Computed values

We ran GGA-PBEsol on orthorhombic SnGe2O6 (space group C222, No. 21) and found that its crystal density is 3.627 g/cm³, its nearest-neighbor distance averaged over all atoms is 1.760 Å, its a-axis length is 5.493 Å, its cell length b is 9.797 Å, its c is 6.125 Å and its avg. NN distance at the Ge site (4 neighbors) is 1.739 Å.
We ran r²SCAN on monoclinic CdZnS2 (space group Cm, No. 8) and found that its crystal density is 4.490 g/cm³, its nearest-neighbor distance averaged over all atoms is 2.389 Å, its a-axis length is 14.67 Å, its cell length b is 3.963 Å, its c is 6.937 Å and its cell angle beta (conventional cell) is 117.5 degrees.
We ran PBE+D3(BJ) on SnVS4 (space group P-3m1) and found that its crystal density is 4.345 g/cm³, its nearest-neighbor distance averaged over all atoms is 2.483 Å, its a-axis length is 3.394 Å, its c is 22.82 Å and its avg. NN distance at the Sn site (6 neighbors) is 2.557 Å.
We ran PBE+D3(BJ) on monoclinic ZrCl4 (space group P2/c, No. 13) and found that its crystal density is 2.808 g/cm³, its a-axis length is 6.323 Å, its cell length b is 7.408 Å, its c is 6.208 Å, its cell angle beta (conventional cell) is 108.6 degrees and its avg. NN distance at the Zr site (6 neighbors) is 2.501 Å. As measured, it has a density of 2.8 g/cm³ (monoclinic) and a = 6.361, b = 7.407, c = 6.256 Å (X-ray diffraction, on the paper's own axes).
When orthorhombic CsCNO (space group Pnma, No. 62) is calculated with GGA-PBEsol, the crystal density is 3.093 g/cm³, the nearest-neighbor distance averaged over all atoms is 1.678 Å, the a-axis length is 7.780 Å, the cell length b is 6.440 Å, the c is 7.496 Å and the avg. 1NN shell distance (O site) is 1.224 Å.
We ran PBE+D3(BJ) on hexagonal PbCdS2 (space group P-6m2, No. 187) and found that its crystal density is 5.126 g/cm³, its nearest-neighbor distance averaged over all atoms is 2.589 Å, its a-axis length is 4.177 Å, its c is 16.45 Å and its avg. NN distance at the S site (3 neighbors) is 2.589 Å.
When trigonal Hf2TiSe4Te2 (space group P3m1, No. 156) is calculated with r2SCAN+D3(BJ), the crystal density is 7.032 g/cm³, the nearest-neighbor distance averaged over all atoms is 2.699 Å, the a-axis length is 3.742 Å, the c is 19.00 Å and the avg. NN distance at the Ti site (6 neighbors) is 2.596 Å.
When hexagonal Na2SrSnO4 (space group P-6m2, No. 187) is calculated with GGA-PBE, the crystal density is 3.980 g/cm³, the nearest-neighbor distance averaged over all atoms is 2.185 Å, the a-axis length is 4.033 Å, the c is 9.366 Å and the avg. NN distance at the Sr site (3 neighbors) is 2.329 Å.
We ran GGA-PBEsol on KNaO8I2 (space group R-3m) and found that its crystal density is 3.607 g/cm³, its a-axis length is 5.965 Å and its avg. NN distance at the K site (2 neighbors) is 2.730 Å.
We ran GGA-PBE on ZB GaAs (-1% biaxial strain in the (001) plane) and found that its crystal density is 5.064 g/cm³, its nearest-neighbor distance averaged over all atoms is 2.488 Å, its min. As–1NN distance is 2.488 Å, its longest As–neighbour distance in the first coordination sphere is 2.488 Å and its strain along the (001) plane normal is 0.870 %. In the lab, unstrained GaAs (F-43m) shows a density of 5.3161 g/cm³ (298 K, given as specific gravity).
We ran GGA-PBE on GaInAsN (space group R3m) and found that its crystal density is 5.737 g/cm³, its nearest-neighbor distance averaged over all atoms is 2.276 Å, its a-axis length is 3.716 Å, its c is 19.85 Å and its avg. NN distance at the N site (4 neighbors) is 2.194 Å.
We ran GGA-PBEsol on monoclinic LiTaP3O10H (space group C2, No. 5) and found that its crystal density is 3.287 g/cm³, its nearest-neighbor distance averaged over all atoms is 1.543 Å, its a-axis length is 8.672 Å, its cell length b is 9.890 Å, its c is 6.325 Å and its cell angle beta (conventional cell) is 124.6 degrees.
When Al4N3P (space group P-6m2) is calculated with r2SCAN+D3(BJ), the crystal density is 2.088 g/cm³, the nearest-neighbor distance averaged over all atoms is 1.941 Å, the a-axis length is 3.361 Å, the c is 14.70 Å and the avg. NN distance at the Al site (3 neighbors) is 1.941 Å.
When Cu3Au-type Pt3Zn is calculated with GGA-PBE, the crystal density is 17.82 g/cm³, the nearest-neighbor distance averaged over all atoms is 2.778 Å, the a-axis length is 3.928 Å and the avg. NN distance at the Zn site (12 neighbors) is 2.778 Å. Experiment gives it a = 3.893 Å (L1_2, below about 800 C).
When trigonal Au5Ag6Al3 (space group P3m1, No. 156) is calculated with GGA-PBEsol, the crystal density is 12.29 g/cm³, the nearest-neighbor distance averaged over all atoms is 2.765 Å, the a-axis length is 2.912 Å, the c is 31.50 Å and the avg. NN distance at the Al site (12 neighbors) is 2.813 Å.
When cubic Pt3Sb2Se2 (space group I213, No. 199) is calculated with GGA-PBE, the crystal density is 10.78 g/cm³, the nearest-neighbor distance averaged over all atoms is 2.548 Å, the a-axis length is 8.472 Å and the avg. NN distance at the Sb site (6 neighbors) is 2.906 Å.
When SrHfO3 (space group P63/mmc) is calculated with GGA-PBEsol, the crystal density is 7.256 g/cm³, the nearest-neighbor distance averaged over all atoms is 2.161 Å, the a-axis length is 5.845 Å, the c is 14.58 Å and the avg. NN distance at the Hf site (6 neighbors) is 2.069 Å. Experimentally, SrHfO3 (perovskite) has a density of 7.74 g/cm³ (from unit-cell volume).
We ran r²SCAN on orthorhombic MoW2S9 (space group Cmmm, No. 65) and found that its crystal density is 3.765 g/cm³, its nearest-neighbor distance averaged over all atoms is 2.332 Å, its a-axis length is 9.069 Å, its cell length b is 15.70 Å, its c is 4.659 Å and its avg. NN distance at the S site (2 neighbors) is 2.338 Å.
We ran GGA-PBE on rhombohedral CdIn (space group R-3m, No. 166) and found that its crystal density is 7.445 g/cm³, its nearest-neighbor distance averaged over all atoms is 3.253 Å, its a-axis length is 3.253 Å, its c is 16.59 Å and its shortest In nearest-neighbor distance is 3.253 Å.
We ran GGA-PBEsol on body-centered cubic Mo and found that its crystal density is 10.37 g/cm³, its nearest-neighbor distance averaged over all atoms is 2.712 Å, its a-axis length is 3.132 Å and its avg. NN distance at the Mo site (8 neighbors) is 2.712 Å. Experimentally, Mo (Im-3m) has a density of 10.24 g/cm³ (bcc, 293 K) and a = 3.147 Å (body-centred cubic).
We ran GGA-PBE on hexagonal Cd2In2O5 (space group P63/mmc, No. 194) and found that its crystal density is 6.428 g/cm³, its nearest-neighbor distance averaged over all atoms is 2.189 Å, its a-axis length is 3.593 Å, its c is 24.70 Å and its avg. NN distance at the Cd site (4 neighbors) is 2.216 Å.
When orthorhombic SnCdO2 (space group Cmc21, No. 36) is calculated with rev-vdW-DF2, the crystal density is 7.132 g/cm³, the nearest-neighbor distance averaged over all atoms is 2.143 Å, the a-axis length is 4.572 Å, the cell length b is 4.993 Å, the c is 10.73 Å and the avg. NN distance at the Cd site (2 neighbors) is 2.341 Å.
We ran rev-vdW-DF2 on orthorhombic Ti2OTeCl2 (space group Pmm2, No. 25) and found that its crystal density is 4.184 g/cm³, its nearest-neighbor distance averaged over all atoms is 2.334 Å, its a-axis length is 3.328 Å, its cell length b is 4.943 Å, its c is 7.484 Å and its avg. NN distance at the Ti site (2 neighbors) is 2.169 Å.
We ran GGA-PBE on orthorhombic PdCuSn2 (space group Pnnm, No. 58) and found that its crystal density is 8.457 g/cm³, its nearest-neighbor distance averaged over all atoms is 2.704 Å, its a-axis length is 5.369 Å, its cell length b is 7.144 Å, its c is 4.170 Å and its avg. NN distance at the Pd site (8 neighbors) is 2.735 Å.
When B1 YN (+1.6% uniaxial strain along [110]) is calculated with GGA-PBE, the crystal density is 5.766 g/cm³, the nearest-neighbor distance averaged over all atoms is 2.440 Å, the min. N–1NN distance is 2.440 Å, the longest N–neighbour distance in the first coordination sphere is 2.465 Å and the mean ε_trans is -0.303 %. In the lab, unstrained YN (Fm-3m) shows a density of 5.89 g/cm³ (X-ray density).
We ran r²SCAN on orthorhombic Ga4As3Bi (space group Pmm2, No. 25) and found that its crystal density is 5.957 g/cm³, its nearest-neighbor distance averaged over all atoms is 2.493 Å, its a-axis length is 4.120 Å, its cell length b is 8.258 Å, its c is 5.839 Å and its avg. NN distance at the Bi site (4 neighbors) is 2.677 Å.
We ran GGA-PBEsol on rhombohedral Co2Pt2SnSb (space group R3m, No. 160) and found that its crystal density is 11.38 g/cm³, its nearest-neighbor distance averaged over all atoms is 2.585 Å, its a-axis length is 4.269 Å, its c is 20.76 Å and its avg. NN distance at the Co site (4 neighbors) is 2.609 Å.
We ran GGA-PBEsol on Be4TiV (space group F-43m) (+1.6% biaxial strain in the (110) plane) and found that its crystal density is 3.539 g/cm³, its nearest-neighbor distance averaged over all atoms is 2.340 Å, its min. V–1NN distance is 2.597 Å, its longest V–neighbour distance in the first coordination sphere is 2.768 Å and its strain along the (110) plane normal is -0.759 %.
We ran GGA-PBEsol on monoclinic Cr3MnSe4 (space group P2/m, No. 10) (remark: not the ground state; doubtful) and found that its crystal density is 6.316 g/cm³ and its a-axis length is 5.830 Å.
When RbHSO4 (space group P21/c) is calculated with GGA-PBEsol, the crystal density is 2.958 g/cm³, the nearest-neighbor distance averaged over all atoms is 1.539 Å, the a-axis length is 7.811 Å, the cell length b is 5.699 Å, the c is 10.66 Å and the cell angle beta (conventional cell) is 120.2 degrees. In experiments on RbHSO4 (P21/c), the density is 2.9 g/cm³.
When trigonal VSn2S3Se3 (space group P3m1, No. 156) is calculated with PBE+D3(BJ), the crystal density is 5.194 g/cm³, the nearest-neighbor distance averaged over all atoms is 2.561 Å, the a-axis length is 3.636 Å, the c is 17.36 Å and the avg. NN distance at the V site (6 neighbors) is 2.492 Å.
When cubic Ti5SiN8 (space group F-43m, No. 216) (-2% biaxial strain in the (001) plane) is calculated with r²SCAN, the crystal density is 4.423 g/cm³, the nearest-neighbor distance averaged over all atoms is 1.891 Å, the min. Ti–1NN distance is 1.909 Å, the longest Ti–neighbour distance in the first coordination sphere is 2.117 Å and the strain along the (001) plane normal is 1.791 %.